DFT-PBE predicts that YPd2P2 (space group I4/mmm, No. 139) has a volumetric mass density of 7.24 g/cc, a ΔE vs. competing phases of 30 meV atom⁻¹, an E_coh of 4.67 eV per atom and a DOS(EF) of 0.26 per eV per atom.

HSE06+D3 predicts that Hg2SeS3O14 (space group Pc, No. 7) has a total magnetic moment per atom of 0.00 Bohr magnetons per atom.

r2SCAN+rVV10 gives TaSeS (space group R3m, No. 160) (remark: the magnetic order is undecided) a highest magnetic moment on any atom of 0.32 μB, a magnetization of 0.13 T, an absolute value of the spin polarization at EF of 48 % and a magnetic energy difference ΔE = E_other − EFM (lowest-energy other order) of 0.6 meV per magnetic atom.

DFT-r2SCAN gives the H_i defect in Nd3CuAl5 (space group P2/m, No. 10) (remark: 4f moments left out) a binding energy of an extra hydrogen atom to the host lattice of 0.64 eV, a relaxation volume Ω_rel of an interstitial hydrogen atom of -4.5 Å^3 and a net spin moment change of the simulation cell after inserting one hydrogen atom of 0.00 μB.

DFT-HSE06 predicts that CuP4Se3Cl (space group P21/c) has a calculated minimum direct energy gap of 2.52 eV.

DFT-r2SCAN predicts that a (111)-oriented surface of Ca6AlSbO2 (space group P4/mmm, No. 123) has a surface energy per unit area of 0.87 J m-2.

r2SCAN+rVV10 gives double perovskite Pb2ScSbO6 a total magnetic moment per atom of 0.00 Bohr magnetons per atom.

When ZnCl2 (Pna21) is measured, the formation enthalpy is -415.1 kJ/mol (at 298 K). rev-vdW-DF2 predicts that ZnCl2 (space group P42/nmc) has a formation energy per atom of -1.28 eV per atom.

an optimally tuned hybrid (PBE-based) predicts that double perovskite Ba2ScTaO6 has an optimally tuned short-range exact-exchange fraction of 23.5 % and a spread Ω of the Wannier function used in the optimal tuning of 1.46 Å².

DFT-r2SCAN gives Cs5GdO4 (space group P21/m, No. 11) a volume per atom of 28.9 A^3/atom.

r2SCAN+rVV10 gives Fe5S12 (space group C2/m, No. 12) a total magnetic moment per atom of 0.00 Bohr magnetons per atom.

DFT-r2SCAN gives VNiB (space group Cmcm) a formation energy per atom of -0.58 eV per atom.

Experiment gives TiO2 (P42/mnm) an ionisation energy of 7.36 eV (single crystal, (001) face, photoelectron spectroscopy). Experiment gives TiO2 (rutile, P42/mnm) an electron affinity of 4 eV. HSE06, with the vacuum from r2SCAN+rVV10 predicts that a (001)-oriented surface of TiO2 (space group Pmmn, No. 59) has a HSE06 ionization potential of 9.48 eV and an E_vac − E_CBM (HSE06, most stable face) of 4.73 eV.

PBE predicts that TiN-gated GaN with a 10-monolayer nitride barrier (layer sequence 8×Al, 2×Ga) and In in channel monolayer 2 at strain ε = −1% (remark: planes in order from the GaN) has a sheet carrier density of 17.7 10¹²/cm², an average barrier height of 1.78 eV, a minimum intralayer buckling δ_min of the nitride planes of 0.59 angstrom, a two-dimensional electron gas (2DEG) depth of 3.82 angstrom and an energy difference between subbands of 0.909 eV.

r2SCAN+U, at the excited state's structure gives CaCN2 (space group R-3m, No. 166) a Eu²⁺ 5d electron binding energy relative to the conduction band edge of 0.59 eV.

DFT-r2SCAN gives high-temperature clinoenstatite (MgSiO3) (space group C2/c, No. 15) a total magnetic moment per atom of 0.00 Bohr magnetons per atom.

DFT-r2SCAN gives Pt2ZrIn (space group Fm-3m, No. 225) a volumetric mass density of 13.69 g/cc, a ΔE vs. competing phases of 57 meV atom⁻¹, an E_coh of 5.77 eV per atom and a DOS(EF) of 0.52 per eV per atom.

r2SCAN+rVV10 gives the (0001) surface of Ti3As2S6 (space group R-3m) (another cut) a surface energy per unit area of 0.18 J m-2.

DFT-r2SCAN predicts that FeRu4Si5 (space group R-3m, No. 166) has a formation energy per atom of -0.54 eV per atom.

PBEsol gives Si: silicon with 1 As, 1 F and 2 H added, and 2 Si removed, structure 2be13a a relative energy (starting structure = 0) of -1.46 eV.

DFT-r2SCAN gives ZrCuAl3 (space group P4/mmm, No. 123) a total magnetic moment per atom of 0.00 Bohr magnetons per atom.

PBEsol, at the ground state's structure gives Ca2P2S6 (space group P21/c, No. 14) an estimated energy of the trivalent cerium 5d state below the bottom of the conduction band of 1.00 eV.

BEEF-vdW against the same mixture gives Ni3Sb2Se2 (space group P-3m1, No. 164) (compare: mixture) a BEEF-vdW energy relative to the mixture of competing phases of 22 meV atom⁻¹.

DFT-PBEsol gives K4Tl16U5O25 (space group Cm, No. 8) a formation energy per atom of -1.79 eV per atom.